r²SCAN gives LaAgTa4O12 [Amm2, #38] a net magnetic moment of 0.0 μB per atom.
r²SCAN+rVV10 gives SrIn4PbTe2 [Cmcm, #63] a volume of 31 Å³ per atom.
r²SCAN gives Ba2AcAu3Si3 [P-6m2, #187] a formation energy of -0.7 eV per atom.
r²SCAN predicts that Cs2KGeF7 [P4/mbm, #127] has a volume of 19 Å³ per atom.
r²SCAN gives CaGaSi [P63/mmc] a density of 3.57 g/cm³, an energy above competing phases of 10 meV/atom, a cohesive energy of 3.72 eV/atom and a states at Fermi level of 0.29 per eV per atom.
PET-MAD, anharmonic (SCPH), static frequency at 300 K, on a structure that the potential relaxed and DFT didn't predicts that SrBiO2I [Cmcm] (temperature: 300) has a static frequency of the lowest optical mode at Γ at 300 K by SCPH in a learned potential of 52 cm⁻¹.
GGA-PBE gives NaPd3H [Pm-3m, #221] (compare: mixture) a volume in PBE of 13.54 Å³ per atom and a formation energy in PBE of -0.114 eV per atom.
isotropic Eliashberg theory in PBEsol gives Na2PdH3 [Immm, #71] a superconducting temperature by isotropic Eliashberg theory of 1.3 K.
r²SCAN, for the best-conducting or the mean polarisation gives ScPtZn [Pnma] an energy of the lowest plasmon for the best-conducting or the mean polarisation of 12.63 eV.
r²SCAN+D4 gives bromine trifluoride [P2_12_12_1, #19] a theoretical band gap of 2.9 eV.
PBEsol with the coupling to phonons gives SrPdH3 [Pm-3m, #221] a Sommerfeld coefficient γ of 2.04 mJ/(mol K²).
r²SCAN gives RbTaF6 [R-3] an electronic permittivity by r2SCAN of 2.12.
HSE gives gallium trichloride [R-3c, #167] a theoretical least direct gap of 2.89 eV.
r²SCAN, of the electrons alone, at long wavelengths predicts that Na4Ti11O24 [C2/m, #12] has a refractive index of 2.195 and a birefringence of 0.250.
r²SCAN gives BaSrSn6 [P-6m2] a formation energy of -0.4 eV per atom.
r²SCAN gives NaSbSe2 [R-3m, #166] a volume of 26 Å³ per atom.
r²SCAN+rVV10 predicts that cubic antiperovskite Mg3AsN has a net magnetic moment of 0.0 μB per atom.
HSE predicts that PbScBr4F [C2/m, #12] has a theoretical band gap of 3.8 eV.
r²SCAN+D4 predicts that SiBr2 [Pnma] has a volume of 33 Å³ per atom. In the lab, SiBr2 (C2/c) shows a volume of 34.42 Å³/atom (250 K, diffraction).
r²SCAN+rVV10 predicts that Sr5Mg10Al2N12 [Amm2, #38] (spin-paired calculation) has a theoretical least direct gap of 2.20 eV.
r²SCAN gives Mg5ScAl7Si5N18 [P1] a formation energy of -1.5 eV per atom.
r²SCAN+rVV10 predicts that Cs4CdP2 [R-3m, #166] (temperature: 300) has a lattice thermal conductivity in its best direction at 300 K by the Boltzmann equation in r2SCAN of 0.80 W/(m K), a lattice thermal conductivity in its worst direction at 300 K by the Boltzmann equation in r2SCAN of 0.62 W/(m K), a ratio of the best direction's lattice thermal conductivity to the worst's at 300 K by the Boltzmann equation in r2SCAN of 1.29, a mean lattice thermal conductivity with one isotope of each element at 300 K by the Boltzmann equation in r2SCAN of 0.74 W/(m K), a mean width of the phonons, as a share of their frequency, at 300 K by the Boltzmann equation in r2SCAN of 4.1 % and a share of the lattice thermal conductivity that is tunnelling between modes at 300 K by the Boltzmann equation in r2SCAN of 11 %.
r²SCAN predicts that ilmenite-type zinc metagermanate [R-3, #148] has a density-of-states mass of the electrons of 0.26 mₑ, an electron mass in the lightest direction of 0.26 mₑ, an electron mass in the heaviest direction of 0.27 mₑ, an electrons' distance to the next band at their edge of 3.75 eV, a density-of-states mass of the holes of 10.89 mₑ and a hole mass in the lightest direction of 1.82 mₑ.
r²SCAN gives CeMg2Si2-type BaPd2As2 a resistivity at 300 K of a square wire 8 nm wide in r2SCAN of 36.8 μΩ cm.